Relaxed structures from a DFT study of interstitial Pd in SiC (F-43m)

They can include metastable forms and reference structures, such as a clean host or a free molecule. Learned potentials proposed many of the starting structures, and made any amorphous part.

A periodic cell (C36PdSi36, charge +2), relaxed in r2SCAN with forces of up to 0.28 eV/Å left:
73
Lattice="0 -4.3567 8.7134 8.7134 0 4.3567 -4.3567 8.7134 0" pbc="T T T"
C 1.093 1.084 1.087
C -1.086 3.25 1.091
Si 2.167 0.018 2.198
Si 0.012 2.164 2.172
Si 2.2 4.331 2.186
Si -2.163 4.358 2.169
Si 0.033 6.545 2.194
C -1.083 1.065 3.238
C -1.079 5.455 3.24
C 1.088 -1.089 3.257
C 3.267 1.074 3.27
C 1.098 3.254 3.252
C 3.262 5.433 3.273
C 1.111 7.631 3.27
Si -0.003 -0.003 4.338
Si 2.196 2.176 4.334
Si 0.031 4.381 4.313
Si 4.366 4.359 4.345
Si -2.169 6.541 4.333
Si 4.365 -0.009 4.352
Si 8.688 0.024 4.372
Si 6.542 2.156 4.357
Si 2.185 6.54 4.357
C 3.277 -1.105 5.428
C 1.119 1.068 5.418
C 5.449 1.082 5.44
C -1.05 3.343 5.399
C 3.276 3.267 5.421
C 1.107 5.443 5.425
C -3.269 5.462 5.419
C 3.272 7.617 5.439
C 5.445 5.437 5.459
Si 0 -2.198 6.529
Si 2.186 -0.028 6.507
Si 6.531 -0.019 6.511
Si 0.198 2.216 6.514
Si 4.352 2.172 6.505
Si -2.166 4.448 6.52
Si 2.215 4.376 6.5
Si 0.011 6.518 6.5
Si 4.354 6.542 6.535
Pd -2.082 1.781 6.623
C 1.102 -1.114 7.605
C 5.446 -1.119 7.587
C 3.249 1.083 7.588
C 1.163 3.321 7.638
C 5.434 3.283 7.584
C -3.288 3.352 7.646
C 3.285 5.436 7.599
C -1.067 5.454 7.619
C -0.727 1.282 7.948
Si 6.527 -2.235 8.648
Si 4.287 -0.083 8.625
Si 6.529 2.177 8.567
Si 2.177 -2.206 8.704
Si 2.204 2.178 8.709
Si 0.014 4.367 8.703
Si 4.368 4.363 8.698
Si 0.099 -0.069 8.791
Si -2.174 2.224 8.892
C 5.294 1.062 9.639
C 7.63 -1.15 9.747
C 5.449 -3.266 9.79
C 3.253 -1.122 9.789
C 1.147 1.103 9.838
C 3.259 3.299 9.786
C -1.046 3.322 9.855
Si 6.313 -0.322 10.657
Si 4.314 -2.238 10.871
Si 4.232 2.184 10.877
Si 2.173 4.369 10.888
C 7.619 -3.261 11.972
C 5.409 -1.15 11.98
